DFT results

Q: What does LDA give for ordered Sn0.25Ge0.375Si0.375 [P3m1, #156]?
A: The cell parameter a is 4.057 Å, the lattice parameter c is 13.36 Å, the D_calc is 4.705 g/cm³ and the ⟨dNN⟩ is 2.451 Å.

Q: What does PBE give for a sheet of Bi2InSbTe6 (+0.5% biaxial strain in its plane) (remark: doubtful)?
A: The conduction band minimum below the vacuum level is 4.6 eV.

Q: What does WC give for alpha-CsPbBr3 ([110], [001] shear strain component = +4.5%) (remark: doubtful: the result may have an error that comes from the set-up or the analysis)?
A: The effective mass of electrons is 0.21 mₑ.

Task: estimate the EAM (force field) result for PtNi [P-3m1, #164].
Answer: V/N 13 Å³/atom

Task: estimate the PBEsol result for Ta2NbN3 [P-6].
Answer: formation energy -1.4 eV/atom

Measurements on HfTiO4 (orthorhombic alpha-PbO2 type, disordered, Pbcn) find a formation enthalpy of -2034 kJ/mol (powder, 298 K, oxide-melt solution calorimetry with tabulated oxide enthalpies).
Q: What does r2SCAN give for ordered Hf0.5Ti0.5O2 [P21, #4] (remark: doubtful: it includes the strain energy of another functional's geometry)?
A: The formation energy is -3.6 eV/atom.

When K3Sb (hexagonal, Na3As type, P63/mmc) is measured, the band gap is 1.1 eV (n-type).
Task: estimate the HSE06@PBE result for hexagonal K3Sb (pressurized to 1 GPa).
Answer: theoretical minimum direct band gap 1.119 eV

Task: estimate the PBEsol result for C14 TiZn2 (remark: doubtful).
Answer: electronic density of states near the Fermi level (within about 0.4 eV) 1.094 states/eV per atom

Q: What does MACE-MPA-0 (machine-learned potential) give for La2FeAlO6 [C2/m, #12]?
A: The V/N is 12 Å³/atom.

Q: What does PBE give for HfZr2TiN4 [C2, #5]?
A: The electronic density of states near the Fermi level (within about 0.4 eV) is 0.322 states/eV per atom and the energy relative to the Pmm2 ordering with 62% unlike pairs is -7.235 meV per atom.

Q: What does PBE give for ordered Hf0.75Zr0.25O2 [I-42m, #121] (in the unit cell of Hf3TiO8)?
A: The ⟨dNN⟩ is 2.056 Å and the ⟨d⟩ from the Zr site to its 4 NNs is 2.071 Å.

Task: estimate the LDA result for SrAs2O6 [P-31m] (at 2 GPa).
Answer: theoretical minimum direct band gap 4.110 eV

Task: estimate the PBE+D3(BJ) result for W3MoSe4Te4 [Pmm2, #25] (biaxial ε∥ = -1.5%, (010) plane).
Answer: cell parameter a 3.343 Å, lattice parameter b 13.50 Å, lattice parameter c 5.776 Å, D_calc 9.388 g/cm³, ⟨dNN⟩ 2.589 Å and minimum distance from Mo to its nearest neighbors 2.538 Å

Task: estimate the PBE result for V2FeNiSb8 [P2/m].
Answer: largest single-site spin moment (m_max) 1.750 μB

Q: What does LDA give for WTiSi4 [C2/m, #12]?
A: The D_calc is 7.107 g/cm³, the ⟨dNN⟩ is 2.602 Å, the cell parameter a is 8.542 Å, the lattice parameter b is 3.162 Å, the lattice parameter c is 6.420 Å and the lattice angle β of the conventional cell is 112.0 °.

Task: estimate the PBE result for ordered Ga0.25In0.75N [Pm, #6] (biaxial ε∥ = +1%, (001) plane).
Answer: V/N 15 Å³/atom